DFT-PBEsol run on WHfSi (I4mm) finished: ΘD (elastic) = 324.0 K
optB88-vdW run on rock-salt NaCl (Fm-3m), +0.75% biaxial strain in the (001) plane finished: lowest Γ-point phonon frequency excluding acoustic modes (imaginary reported as negative) = 166.2 cm-1
DFT-PBEsol run on ScInN2 (P4/mmm), -3% biaxial strain in the (001) plane finished: strain energy = 28.40 meV/atom, mean in-plane stress (negative in compression) = -13.56 GPa
DFT (LDA) run on Al2Cu (P-3m1) finished: density of states N(E) averaged over approximately EF ± 0.2 eV = 0.267 states/eV per atom, average band velocity magnitude at EF = 9.537 10⁵ m/s
DFT-PBE run on TaAu3 (Fm-3m) finished: computed energy gap = 0.0 eV
PET-OMAD-S (machine-learned potential) run on Al4SbAs3 (I-42m) finished: E_form = -0.3 eV/atom
DFT-PBEsol run on CdCl2 (Pnnm) finished: volumetric mass density = 4.157 g/cm³, mean NN distance = 2.597 angstrom, unit cell dimension a = 5.975 angstrom, b-axis length = 6.321 angstrom, cell parameter along the c axis = 3.878 angstrom, average Cd-site bond length (6 nearest neighbors) = 2.624 angstrom [expt.: CdCl2 (R-3m): density 4.05 g/cm³ (298 K)]
DFT-r2SCAN run on WSiC2 (P-4m2) finished: density of states N(E) averaged over approximately EF ± 0.2 eV = 0.671 states/eV per atom, average band velocity magnitude at EF = 4.032 10⁵ m/s, orientationally averaged unscreened plasma frequency = 5.730 eV, free-carrier plasma energy in the ab plane = 5.931 eV, Drude ħω_p (c-axis component) = 5.305 eV, directionally averaged resistivity–mean free path product = 7.578 10⁻¹⁶ Ω m²
DFT-PBEsol run on LiBr (Fm-3m), on the lattice of LiCl finished: computed minimum direct band gap = 5.949 eV [expt.: unstrained LiBr (NaCl structure, Fm-3m): band gap 7.6 eV]
DFT-PBEsol run on HfO2 (P3_221) finished: lowest Γ-point phonon frequency excluding acoustic modes (imaginary reported as negative) = 24.28 cm-1
DFT-PBE run on TaHfC2 (P-3m1), on the lattice of TaNbC2 finished: density of states N(E) averaged over approximately EF ± 0.2 eV = 0.278 states/eV per atom, average band velocity magnitude at EF = 6.114 10⁵ m/s
DFT-PBEsol run on omega-phase Ti, +0.75% shear strain between [11-20] and [0001] finished: mean NN distance = 2.671 angstrom, minimum distance from Ti to its nearest neighbors = 2.607 angstrom, longest Ti bond length in the first coordination shell = 2.967 angstrom
PET-OMAD-S (machine-learned potential) run on MgAgAs-type LuPtSb finished: modulus of rigidity (Hill average) = 48.64 GPa, modulus of elasticity (Hill average) = 125.8 GPa, elastic modulus C11 = 168.1 GPa, elastic modulus C12 = 68.40 GPa, elastic modulus C44 = 47.86 GPa, νH = 0.294
DFT-PBEsol run on LaB6 (Pm-3m) finished: atomic volume = 10 Å3/atom [expt.: volume 10.26 Å³/atom (diffraction)]
PET-OMAD-S (machine-learned potential) run on Mo3Ag (P4/mmm) (remark: doubtful: the cell is unstable against strain in DFT) finished: elastic modulus C11 = 377.6 GPa, elastic modulus C12 = 166.8 GPa, elastic modulus C13 = 148.9 GPa, elastic modulus C33 = 297.3 GPa, elastic modulus C44 = 53.80 GPa
modified Tersoff (force field) run on 2H-Si, +2.4% uniaxial strain along [11-20], other dimensions held finished: strain energy = 6.677 meV/atom, stress along the uniaxial loading direction (positive for tension) = 4.387 GPa
PBEsol+SOC run on face-centered cubic Ir, +3.6% uniaxial strain along [001] finished: density of states N(E) averaged over approximately EF ± 0.2 eV = 0.956 states/eV per atom, average band velocity magnitude at EF = 7.097 10⁵ m/s, strain energy = 26.02 meV/atom, stress along the uniaxial loading direction (positive for tension) = 16.39 GPa
PET-OMAD-S (machine-learned potential) run on Ca3NSb (Pm-3m), +0.8% uniaxial strain along [001] finished: atomic volume = 22 Å3/atom [expt.: unstrained Ca3NSb (Pm-3m): volume 22.87 Å³/atom (diffraction)]
PET-OMAD-S (machine-learned potential) run on cubic SrCl2, at 1 GPa (remark: without LO-TO splitting) finished: highest phonon wavenumber at q = 0 (without LO–TO splitting) = 186 cm-1
DFT-PBE run on hcp Li (P6_3/mmc), +3% uniaxial strain along [0001] finished: density of states N(E) averaged over approximately EF ± 0.2 eV = 0.482 states/eV per atom, average band velocity magnitude at EF = 7.923 10⁵ m/s, orientationally averaged unscreened plasma frequency = 6.555 eV, free-carrier plasma energy in the ab plane = 6.652 eV, Drude ħω_p (c-axis component) = 6.358 eV, directionally averaged resistivity–mean free path product = 9.747 10⁻¹⁶ Ω m² [expt.: unstrained Li (Im-3m): plasma energy 6.4 eV (Drude fit to optical data), plasma energy 6.4 eV (by fitting optical data)]
DFT-PBEsol run on TiWC (P3m1) finished: E_form = -0.5 eV/atom
DFT-PBEsol run on D022 TiAl3 (I4/mmm) finished: elastic modulus C13 = 48.67 GPa, elastic modulus C33 = 226.9 GPa, elastic modulus C44 = 97.96 GPa, νH = 0.176, aggregate compressional wave velocity VP = 8.260 km s⁻¹, transverse sound velocity vt of the polycrystalline aggregate = 5.178 km s⁻¹ [expt.: C13 45.5 GPa (tetragonal, single crystal), C33 217.5 GPa (tetragonal, single crystal), C44 92 GPa (tetragonal, single crystal), Poisson's ratio 0.18]
PET-OMAD-S (machine-learned potential) run on KNaI2 (P4/mmm) finished: atomic volume = 38 Å3/atom
PET-OMAD-S (machine-learned potential) run on MgCd2Te3 (P3m1) finished: bulk modulus B = 38 GPa
DFT (LDA) run on LiMgRhSn (F-43m) finished: E_form = -0.6 eV/atom
DFT-PBEsol run on zinc-blende HgSe (F-43m), at 6 GPa finished: bulk modulus B = 80 GPa [expt.: HgSe (zincblende, F-43m) at ambient pressure: bulk modulus 50 GPa]
DFT-r2SCAN run on AlB2-type ScB2 (P6/mmm) finished: atomic volume = 10 Å3/atom [expt.: volume 10.08 Å³/atom (diffraction)]
HSE06@PBE run on GaAlPSb (P3m1) finished: computed minimum direct band gap = 0.839 eV
DFT-PBEsol run on AlBP2 (P-4m2), -0.75% biaxial strain in the (110) plane finished: lowest Γ-point phonon frequency excluding acoustic modes (imaginary reported as negative) = 176.8 cm-1
r2SCAN+D3(BJ) run on RbSnAs (P63mc) (remark: doubtful: it includes the strain energy of another functional's geometry) finished: E_form = -0.5 eV/atom
GW (G0W0@LDA) run on 3C-SiC (F-43m), -3% uniaxial strain along [001] finished: computed energy gap = 1.9 eV [expt.: unstrained SiC (β, sphalerite, F-43m): band gap 2.3 eV (298 K)]
DFT (LDA) run on NbSiC2 (P-4m2) finished: ab-plane ρ × λ = 8.908 10⁻¹⁶ Ω m², ρλ product along [001] = 13.63 10⁻¹⁶ Ω m²